Simulation summary

[DFT (r2SCAN)] orthorhombic (H3O)LiSO4 (space group #33): calculated band gap = 6.46 eV
[hybrid DFT (HSE06)] monoclinic K2SrHfTe4 (space group #10): calculated band gap = 1.01 eV
[hybrid DFT (HSE06)] monoclinic TlPdAuCl6 (space group #8): calculated band gap = 1.36 eV
[hybrid DFT (HSE06)] trigonal ZrSn2O6 (space group #162): calculated band gap = 5.02 eV
[hybrid DFT (HSE06)] monoclinic Sn(SeO3)2 (space group #14): calculated band gap = 4.95 eV
[hybrid DFT (HSE06)] NaPdZr2F11 (space group C2/m): calculated band gap = 4.45 eV
[hybrid DFT (HSE06)] ZnInCrSe4 (space group Imma): calculated band gap = 1.63 eV
[hybrid DFT (HSE06)] hexagonal Mg3Ru2PdSn3 (space group #189): calculated band gap = 0.00 eV
[hybrid DFT (HSE06)] monoclinic Sr2Co(PO4)2 (space group #14): calculated band gap = 4.94 eV
[hybrid DFT (HSE06)] monoclinic NaFeV2O7 (space group #5): calculated band gap = 3.72 eV
[hybrid DFT (HSE06)] BiCrSe3 (space group P21/m): calculated band gap = 0.65 eV
[hybrid DFT (HSE06)] monoclinic KRhVS3 (space group #11): calculated band gap = 1.03 eV
[hybrid DFT (HSE06)] cubic Rb4SnS4 (space group #218): calculated band gap = 3.67 eV
[DFT (r2SCAN)] orthorhombic MgAgAs (space group #62): calculated band gap = 0.00 eV
[hybrid DFT (HSE06)] half-Heusler YPtSb: calculated band gap = 0.79 eV; vs expt.: band gap = 0.16 eV (high-temperature resistivity)
[DFT (r2SCAN)] orthorhombic SrRh2Al5 (space group #71): calculated band gap = 0.00 eV
[hybrid DFT (HSE06)] monoclinic IrH2F6 (space group #14): calculated band gap = 2.26 eV
[hybrid DFT (HSE06)] monoclinic K2SbB3O8 (space group #14): calculated band gap = 5.79 eV
[hybrid DFT (HSE06)] CdThMo3O12 (space group P63/m): calculated band gap = 5.21 eV
[DFT (r2SCAN)] Ti3Au5 (space group P4/mmm): calculated band gap = 0.00 eV
[hybrid DFT (HSE06)] tetragonal Sr4AsS2Cl (space group #139): calculated band gap = 1.86 eV
[hybrid DFT (HSE06)] trigonal AcGaAlH (space group #156): calculated band gap = 0.27 eV
[hybrid DFT (HSE06)] Ca2Mn(AsO4)2·2H2O (space group P21/c): calculated band gap = 4.25 eV
[hybrid DFT (HSE06)] La2ZnCrO6 (space group P-1): calculated band gap = 2.51 eV
[DFT (r2SCAN)] bcc Co: calculated band gap = 0.00 eV; vs expt.: Co (P63/mmc): band gap = 0 eV (a metal, no gap)
[hybrid DFT (HSE06)] sulvanite Cu3NbS4 (space group P-43m): calculated band gap = 2.63 eV
[hybrid DFT (HSE06)] monoclinic Cu2Mg(PO4)2 (space group #5): calculated band gap = 3.78 eV
[hybrid DFT (HSE06)] BiAlSCl4 (space group I-4): calculated band gap = 3.78 eV
[r²SCAN+rVV10] monoclinic MgNpBr6 (space group #12): calculated band gap = 1.52 eV
[DFT (r2SCAN)] Dy5Tl3 (space group P63/mcm) (remark: 4f levels left out): calculated band gap = 0.00 eV
[hybrid DFT (HSE06)] monoclinic RuTeSe (space group #14): calculated band gap = 1.27 eV
[hybrid DFT (HSE06)] tetragonal Ca2Bi (space group #139): calculated band gap = 0.46 eV